Within EAM (force field), B19 AuTi martensite is found to have a mean atomic volume of 18 Å³ per atom. As measured, AuTi (Pm-3m) has a volume of 17.23 Å³/atom (diffraction).

Within GGA-PBEsol, cubic perovskite KZnF3 (space group Pm-3m) is found to have a mean atomic volume of 13 Å³ per atom. In the lab, it shows a volume of 13.29 Å³/atom (diffraction).

CrWS<sub>2</sub>Se<sub>2</sub> (space group P3m1) was studied in PET-MAD-S 1.6+D3(BJ) (machine-learned potential), where its mean atomic volume equals 18 Å³ per atom.

Within GGA-PBEsol, Hf2SiN4 (space group Imma) is found to have a mean atomic volume of 11 Å³ per atom.

corundum-type Ti<sub>2</sub>O<sub>3</sub> was studied in GGA-PBEsol, where its mean atomic volume equals 10 Å³ per atom. Experimentally, it has a volume of 10.44 Å³/atom (diffraction).

PtSiCSn (space group P3m1) was studied in optB88-vdW, where its mean atomic volume equals 17 Å³ per atom.

Within MACE-MPA-0 (machine-learned potential), Zr2TiN3 (space group P-3m1) (-1.5% biaxial strain in the (0001) plane) is found to have a mean atomic volume of 11 Å³ per atom.

Within GGA-PBE, SnPbGe2 (space group R3m) is found to have a mean atomic volume of 32 Å³ per atom.

Within PET-OMat-S+D3(BJ) (machine-learned potential), InGaSeS (space group P3m1) is found to have a mean atomic volume of 25 Å³ per atom.

Na<sub>2</sub>GeO<sub>3</sub> (space group Cmc2<sub>1</sub>) (at a pressure of 5 GPa) was studied in AM05, where its mean atomic volume equals 13 Å³ per atom. In the lab, Na2GeO3 (Cmc21) at ambient pressure shows a volume of 13.78 Å³/atom (diffraction).

Within PET-OMAD-S (machine-learned potential), Zn<sub>4</sub>CdTe<sub>5</sub> (space group I-4m2) (uniaxial [001] strain of -0.5%) is found to have a mean atomic volume of 29 Å³ per atom.

Within PET-OMat-S (machine-learned potential), HfSi<sub>4</sub>C<sub>3</sub>Ge<sub>2</sub> (space group I-4m2) (uniaxial [001] strain of -3%) is found to have a mean atomic volume of 15 Å³ per atom.

BaPbTi2O6 (space group Fm-3m) was studied in SevenNet-0 (machine-learned potential), where its mean atomic volume equals 13 Å³ per atom.

Within GGA-PBEsol, Cr3Ru3P2 (space group Pm) is found to have a mean atomic volume of 12 Å³ per atom.

SmNi4As12 (space group Im-3, cubic) was studied in GGA-PBE, where its mean atomic volume equals 18 Å³ per atom.

Within GGA-PBEsol, Rb2CsScF6 (space group I4/m) (-2.4% biaxial strain in the (110) plane) is found to have a mean atomic volume of 20 Å³ per atom.

Within MACE-MPA-0 (machine-learned potential), NiPtV (space group Imm2) (uniaxial [100] strain of -1%) is found to have a mean atomic volume of 13 Å³ per atom.

Within r2SCAN+D3(BJ)-ATM, Ta2CN (space group P3m1) (-2% biaxial strain in the (0001) plane) is found to have a mean atomic volume of 13 Å³ per atom.

Within PET-OMat-S (machine-learned potential), Ga<sub>2</sub>NAs (space group R3m) is found to have a mean atomic volume of 17 Å³ per atom.

Zn2Ge (space group Fd-3m) was studied in GGA-PBEsol, where its mean atomic volume equals 16 Å³ per atom.

Within LDA, Te-I (uniaxial [0001] strain of +3.6%) is found to have a mean atomic volume of 31 Å³ per atom. Experiment gives unstrained Te (P3121) a volume of 33.94 Å³/atom (diffraction).

Within rSCAN, MnZn (space group Pm-3m) (remark: doubtful) is found to have a mean atomic volume of 14 Å³ per atom. In the lab, it shows a volume of 14.47 Å³/atom (diffraction).

Sn2Ge3SiN8 (space group Cm) (+0.5% biaxial strain in the (001) plane) was studied in GGA-PBEsol, where its mean atomic volume equals 11 Å³ per atom.

Cd<sub>3</sub>Mg<sub>3</sub>P<sub>4</sub> (space group P-42m) was studied in GGA-PBEsol, where its mean atomic volume equals 22 Å³ per atom.